DFT results

SnSSe, freestanding sheet | r2SCAN meta-GGA | E_vac − E_CBM: 5.20 eV
2H-MoSe2 [P63/mmc], Pd substituting for Mo, 1 in 8 | DFT (PBEsol) (remark: doubtful) | total magnetic moment per cell: 0.000 μB
Sc2Pt2Ga3Al [Cm], neutral Sc antisite on the Pt site (Sc_Pt) (next to 1 Al, 5 Ga and 3 Sc), periodic cell with 32 atoms | r2SCAN meta-GGA | mean outward displacement of first-shell atoms from the defect site: 0.103 Å | maximum change in position of a host atom: 0.343 Å
RbTiSe2 [C2/c], (001) surface, 11.0 Å film | DFT (PBEsol) (remark: doubtful: the gap is so narrow that the bands may be crossed or inverted) | theoretical bandgap: 0.04 eV
AsP [P3m1], neutral P monovacancy (V_P), As-rich case, periodic cell with 36 atoms | HSE06+D3(BJ) (remark: doubtful: it includes the strain energy of another functional's geometry) | E_f: 2.29 eV
Rb2ZnP2Se6 [P-1], Cl substituting for Se (site 5 of 6), 1 in 24 | DFT (PBEsol) | unit-cell parameter a: 7.278 Å | b-axis length: 7.872 Å | c: 12.62 Å | average of the 2 shortest interatomic distances from the doping site: 2.610 Å | relative change in volume per atom: 0.462 %
Al5As4Bi [I-4] | HSE06 hybrid DFT | harmonic mean of the directional hole effective masses: 0.226 m0
LiRuF6 [P312] | HSE06 hybrid DFT | theoretical widest band gap in the vicinity of the Fermi level: 3.428 eV | theoretical HOMO-LUMO energy gap ΔEHL: 3.428 eV | maximum local spin moment: 2.279 μB
CoNi [I41/amd] | DFT (PBEsol) | electronic density of states near the Fermi level (within about 0.4 eV): 1.149 states/eV per atom | spin polarisation near the Fermi level: -68.07 % | maximum local spin moment: 1.708 μB; vs lab value: CoNi (alloy, Fm-3m): ordered moment 1.8 μB (for Co, neutron diffuse scattering)
IrAsTe(110) slab [P21/c], d_slab = 13.1 Å | r2SCAN meta-GGA | theoretical bandgap: 0.00 eV
Al2SSe2 [I41md], As atom occupying a S lattice site (As_S), 1 out of 6 | r2SCAN meta-GGA | substitution energy: 2.38 eV
FePSe [P21/c], Te atom occupying a P lattice site (Te_P), 1 out of 12 | HSE06 hybrid DFT (remark: doubtful: it includes the strain energy of another functional's geometry) | substitution energy: 1.30 eV
Heusler MnCo2Si [Fm-3m], Hf substituting for Co, 1 in 16 | DFT (PBEsol) | electronic density of states near the Fermi level (within about 0.4 eV): 0.492 states/eV per atom | spin polarisation near the Fermi level: 15.76 % | total magnetic moment per cell: 38.2 μB | maximum local spin moment: 2.937 μB
inverse Heusler Mn2FeGa [F-43m] | HISS | electronic density of states near the Fermi level (within about 0.2 eV): 0.449 states/eV per atom | spin polarisation near the Fermi level: -52.84 % | maximum local spin moment: 3.929 μB
La4NiPt5Mn2Si8 [Fmm2] | r2SCAN meta-GGA | electronic density of states near the Fermi level (within about 0.4 eV): 0.422 states/eV per atom | spin polarisation near the Fermi level: 7.08 % | maximum local spin moment: 3.719 μB | ΔH_mix relative to La2Ni3MnSi4 (P-4m2) and La2Pt3MnSi4 (P-4m2): -8.808 meV/atom
TiSi3O8 [Pmmm], neutral O monovacancy (V_O) (site 4 of 4), periodic cell with 36 atoms | DFT (PBEsol) (remark: doubtful: the cell isn't fully relaxed) | theoretical widest band gap in the vicinity of the Fermi level: 1.640 eV | theoretical HOMO-LUMO energy gap ΔEHL: 0.000 eV
RaCd2As2(11-20) slab [P-3m1], d_slab = 9.1 Å | r2SCAN meta-GGA | surface energy: 0.55 J/m2
InBP2(11-20) slab [P3m1], d_slab = 9.0 Å | DFT (PBEsol) | ionization potential (IP): 4.82 eV
HfTi2MoC2N2 [C2] | PET-OMAD-S (machine-learned potential) | V/N: 10.3 Å³ per atom
Sn3PtS5Te3 [Cm], neutral O interstitial, 24-atom cell | rVV10 | maximum change in position of a host atom: 0.629 Å
delta-Al3Ni2 [P-3m1], (11-20) surface, 8.0 Å film | mTASK (remark: doubtful) | electronic density of states near the Fermi level (within about 0.2 eV): 0.388 states/eV per atom
YNbAsO(100) slab [P4/nmm], d_slab = 7.9 Å | r2SCAN meta-GGA | electronic density of states near the Fermi level (within about 0.2 eV): 0.483 states/eV per atom
Li2BaSiSTe2Se [Cm] | DFT (PBEsol) | polycrystalline P-wave velocity: 3.371 km s⁻¹ | transverse wave speed cT in a polycrystalline solid: 1.825 km s⁻¹ | elastic-constant Debye temperature TD: 204.1 K
Nb5WCN5 [Cm] | TASK | electronic density of states near the Fermi level (within about 0.4 eV): 0.187 states/eV per atom
Heusler Ni2CuSb | BLYP | electronic density of states near the Fermi level (within about 0.2 eV): 0.678 states/eV per atom | average vF: 4.643 10⁵ m/s
Ba4Sr2Ca3(010) slab [C2/m], d_slab = 4.7 Å | DFT (PBEsol) | surface energy: 0.41 J/m2
Ga7P3As2Sb2 [Cm], neutral Ga monovacancy (V_Ga) (next to 4 Sb), periodic cell with 42 atoms | DFT (PBEsol) (remark: doubtful) | total magnetic moment per cell: 0.165 μB | maximum local spin moment: 0.029 μB
Ti2VO5 [C2/c] | HSE06 hybrid DFT | theoretical widest band gap in the vicinity of the Fermi level: 0.378 eV | theoretical HOMO-LUMO energy gap ΔEHL: 0.378 eV | maximum local spin moment: 2.383 μB
MgP4 [P-1], Te atom occupying a P lattice site (Te_P) (4-fold site), 1 out of 24 | SG4 | substitution energy: 0.97 eV
VAu3 [Pm-3m] | r2SCAN meta-GGA | unit-cell parameter a: 4.090 Å | density: 15.58 g cm⁻³ | mean distance to the closest neighbouring atom: 2.892 Å | mean bond length at the Au site for 12-fold coordination: 2.892 Å
Ti4Mo [P21/m] | r2SCAN meta-GGA | minimum atomic pair distance r_min: 2.674 Å
Mo3S5Se [P3m1], neutral Mo antisite on the S site (Mo_S) (site 3 of 5), periodic cell with 36 atoms | optB88-vdW | total magnetic moment per cell: 2 μB | maximum local spin moment: 1.885 μB